In experiments on Cs2GeF6 (Fm-3m), the volume is 20.18 Å³/atom (diffraction). Calculations on cesium hexafluorogermanate (Cs₂GeF₆) [P-3m1, #164] with r²SCAN yield an atomic volume of 18 Å3/atom. With r²SCAN, we obtain for Th2(CN2)N2 [Immm] a formation energy per atom of -1.4 eV atom⁻¹. With r²SCAN, we obtain for In₂Ba₃I₈ [C2, #5] an ion-clamped dielectric constant (r²SCAN) of 4.54. Measurements on Zn2P2S6 (C2/m) find a band gap of 3.5 eV. Calculations on zinc phosphorus trisulfide (Zn₂P₂S₆) [C2/m, #12] with TASK yield a theoretical band gap of 3.3 eV. Calculations on AlSbCl₆ [P6₃, #173] with r2SCAN+rVV10 yield a theoretical band gap of 4.4 eV. Calculations on scandium oxychloride (ScOCl) [Pmmn, #59] with r2SCAN, of the electrons alone, at long wavelengths yield a birefringence of 0.188 and an index of refraction of 1.853. Calculations on MoNbO₅Cl [Cm, #8] with r2SCAN+rVV10 yield a total magnetic moment per atom of 0.0 μB per atom. Measurements on SrS (Fm-3m) find a density of 3.643 g/cm³. Measurements on SrS (NaCl type, Fm-3m) find a smallest direct gap of 4.83 eV (single crystal, 2 K, direct gap at X point). Calculations on strontium sulfide (SrS) [Pm-3m, #221] with HSE06 yield a theoretical minimum direct energy gap of 2.85 eV, a theoretical density of 4.11 g/cm^3 and a decomposition energy (negative if stable) of 306 meV atom⁻¹. In the lab, NiWO4 (P2/c) shows a volume of 10.65 Å³/atom (diffraction). With r2SCAN+U, we obtain for wolframite-type nickel tungstate an atomic volume of 11 Å3/atom. Calculations on LiAlI4 [Pmn21] with r2SCAN+rVV10, for one domain at 0 K yield a magnitude of the longitudinal piezoelectric coefficient d_33 along c of 1.3 pC/N. Calculations on barium chloride (BaCl₂) [P-62m, #189] with r²SCAN (remark: without LO-TO splitting) yield a highest Γ-point phonon frequency of 220 cm-1. With r2SCAN+rVV10, we obtain for CsCl₂F [P4/mmm, #123] an atomic volume of 29 Å3/atom.